Computed values

We ran DFT-LDA on FeNiCu2 (space group I-4m2, no. 119) (on the lattice of FePtCu2) and found that its orbital moment of the most magnetic element is 0.094 μB.
We ran r2SCAN meta-GGA on Fe2InSi (space group P4/mmm, no. 123) (spins alternating (100) planes) and found that its net moment is 0.00 μB/atom.
When C8H16N2O8S2 (P-1) at ambient pressure is measured, the volume is 9.32 Å³/atom (295 K, diffraction). We ran rVV10 on C8H16N2O8S2 (space group P-1, no. 2) (at 2 GPa) and found that its volume is 8.4 Å³/atom.
When NbMoCo6 (space group P-6m2, no. 187) is calculated with MACE-MPA-0 (machine-learned potential), the lowest optical phonon at the zone centre (negative if imaginary) is 123.7 cm⁻¹.
We ran DFT-LDA on Y4Ag3Zn (space group P4/mmm) (-1% biaxial strain in the (001) plane) and found that its density of states within about 0.2 eV of the Fermi level is 0.735 states/eV per atom.
We ran DFT (PBEsol) on U2Ni3Al (space group P63/mmc, no. 194) (+1.6% uniaxial strain along [11-20]) and found that its lattice constant a is 5.144 Å, its lattice constant c is 7.592 Å, its density is 12.83 g/cm³, its mean distance to the nearest neighbour is 2.505 Å, its shortest distance from U to its first shell of neighbours is 2.627 Å and its longest distance from U to its first shell of neighbours is 3.241 Å.
We ran v2-sregTM on C40 TiSi2 (space group P6222, no. 180) (+1.5% uniaxial strain along [1-100], other dimensions held) and found that its density of states within about 0.2 eV of the Fermi level is 0.397 states/eV per atom.
When Na2Ba2UO2S4 (space group P-1, no. 2) (+3.6% uniaxial strain along [001], other dimensions held) is calculated with DD-r2SCANH, the calculated smallest direct gap is 3.378 eV.
When Cs4TlBi3 (space group Pmm2, no. 25) is calculated with SG4, the density of states within about 0.2 eV of the Fermi level is 0.348 states/eV per atom.
When CoIrAgCu (space group Pmm2, no. 25) is calculated with PBEsol+SOC, the net moment is 0.49 μB/atom.
We ran HSE06 hybrid DFT on ZrO2 (space group Pca21) (-3% biaxial strain in the (010) plane) and found that its longest distance from O to its first shell of neighbours is 2.220 Å and its strain normal to the (010) plane is 2.094 %.
When Ba2IrAu (space group R3m, no. 160) is calculated with r2SCAN meta-GGA, the mean Fermi velocity is 2.275 10⁵ m/s.
When Ba3HfSnO7 (space group I4mm, no. 107) is calculated with MACE-MPA-0 (machine-learned potential), the shear modulus (Hill average) is 63.93 GPa, the Young's modulus (Hill average) is 162.4 GPa, the elastic constant C11 is 215.4 GPa, the elastic constant C12 is 61.75 GPa, the elastic constant C13 is 72.67 GPa and the elastic constant C33 is 214.5 GPa.
We ran PET-OMat-S (machine-learned potential) on Pb3MgS4 (space group Pmm2, no. 25) (remark: without LO-TO splitting) and found that its top optical phonon is 276 cm-1.
We ran r2SCAN+D3(BJ) on C2H3N (space group P21/c, no. 14) and found that its shortest distance from C to its first shell of neighbours is 1.090 Å and its longest distance from C to its first shell of neighbours is 1.154 Å.
We ran SCAN+rVV10 on In5GaP3Sb3 (space group P3m1, no. 156) and found that its energy of formation is -0.15 eV/atom.
When Cu2ZnSnS3Se (space group Cc, no. 9) is calculated with DFT (PBEsol), the energy of formation is -0.39 eV/atom.
We ran LAK on RhCo2Pt2Al5 (space group P4/mmm, no. 123) and found that its calculated band gap is 0.00 eV.
When BaMnAs (space group P4/nmm, no. 129) is calculated with rev-vdW-DF2+SOC, the net moment is 0.61 μB/atom.
We ran HSE06 hybrid DFT on Cs2SrBe2F8 (space group R-3m, no. 166) and found that its density is 4.057 g/cm³, its mean distance to the nearest neighbour is 1.814 Å, its lattice constant a is 5.645 Å, its lattice constant c is 23.29 Å and its mean distance from the Cs site to its 10 nearest neighbours is 3.138 Å.
We ran PET-OMat-S+D3(BJ) (machine-learned potential) on C9H5N (space group P-1) (at 2 GPa) and found that its lowest optical phonon at the zone centre (negative if imaginary) is 52.47 cm⁻¹.
We ran DFT (PBEsol) on PdIn5 (space group P4/mmm, no. 123) and found that its density of states within about 0.2 eV of the Fermi level is 0.381 states/eV per atom.
We ran DFT (PBEsol) on Ti4InAs3 (space group P63/mmc, no. 194) (+1% biaxial strain in the (11-20) plane) and found that its calculated band gap is 0.00 eV.
We ran DFT (PBEsol) on CsCrTe2 (space group R3m, no. 160) (at 1.5 GPa) and found that its lattice constant a is 4.071 Å, its lattice constant c is 25.02 Å, its density is 6.105 g/cm³, its mean distance to the nearest neighbour is 2.951 Å, its shortest distance from Te to its first shell of neighbours is 2.724 Å and its longest distance from Te to its first shell of neighbours is 2.733 Å.
We ran DFT (PBEsol) on TiCo2P2 (space group I4/mmm, no. 139) (on the lattice of ZrCo2P2) and found that its calculated band gap is 0.00 eV.
We ran HSE06+D3 on C2H6Cl5SeTa (space group Cmc21, no. 36) and found that its longest distance from H to its first shell of neighbours is 1.087 Å.
When MnCo4Ga3 (space group Pmmm, no. 47) (+2.4% biaxial strain in the (100) plane) is calculated with DFT (PBEsol), the volume is 11.7 Å³/atom.
When RuO4 (space group C2/c, no. 15) (at 3 GPa) is calculated with HSE06+D3, the longest distance from Ru to its first shell of neighbours is 1.668 Å and the change in volume is -15.89 %.
When LuFe2CoC (space group P4/mmm) is calculated with rVV10 (remark: doubtful: the result may owe much to the strain of another method's geometry), the net moment is 0.40 μB/atom.
We ran r2SCAN meta-GGA on SrBi2SnO6 (space group R3, no. 146) (-0.8% biaxial strain in the (10-10) plane) and found that its energy relative to the unstrained cell is -2.828 meV/atom and its mean in-plane stress, positive in tension is 1.089 GPa.
When Ag7Cu (space group Fm-3m, no. 225) is calculated with DFT-LDA, the density of states within about 0.2 eV of the Fermi level is 0.275 states/eV per atom.
We ran r2SCAN0 on CS2 (space group P42/mnm, no. 136) (at 1.5 GPa) and found that its calculated smallest direct gap is 4.371 eV.